Calculated properties

According to DFT (PBEsol), LuBSe3 [R-3c, No. 167] (remark: without LO-TO splitting) has a top optical phonon of 727 cm⁻¹.
At the DFT-LDA level, Li2CuPb [F-43m, No. 216] (remark: without LO-TO splitting) shows a top optical phonon of 390 cm⁻¹.
At the DFT (PBE) level, CdZn2SSe2 [I-4m2] (remark: without LO-TO splitting) shows a top optical phonon of 272 cm⁻¹.
At the DFT (PBEsol) level, YCdGe [P6_3/mmc, No. 194] (remark: without LO-TO splitting) shows a top optical phonon of 210 cm⁻¹.
According to DFT (PBEsol), antifluorite Na2Se [Fm-3m] (-3% uniaxial strain along [001]) (remark: without LO-TO splitting) has a top optical phonon of 189 cm⁻¹.
According to DFT (PBEsol), zinc-blende ZnSe (remark: without LO-TO splitting) has a top optical phonon of 210 cm⁻¹. In experiments on it, the highest zone-centre phonon is 205 cm⁻¹ (zinc blende, powder, 300 K, Raman scattering).
At the MACE-MPA-0 (machine-learned potential) level, NbTa2VC4 [P4/mmm] (remark: without LO-TO splitting) shows a top optical phonon of 585 cm⁻¹.
At the DFT (PBEsol) level, alpha-MoB2 [P6/mmm] (remark: without LO-TO splitting) shows a top optical phonon of 847 cm⁻¹.
According to PET-OMAD-S (machine-learned potential), hexagonal close-packed Ru (under 6 GPa) (remark: without LO-TO splitting) has a top optical phonon of 266 cm⁻¹.
At the DFT (PBEsol) level, TiLi2Al [Fm-3m, No. 225] (remark: without LO-TO splitting) shows a top optical phonon of 473 cm⁻¹.
According to DFT (PBEsol), Ni2AgSn [Fm-3m] (remark: without LO-TO splitting) has a top optical phonon of 209 cm⁻¹.
According to r2SCAN meta-GGA, LiNiBC [P4/nmm, No. 129] (remark: without LO-TO splitting) has a top optical phonon of 1259 cm⁻¹.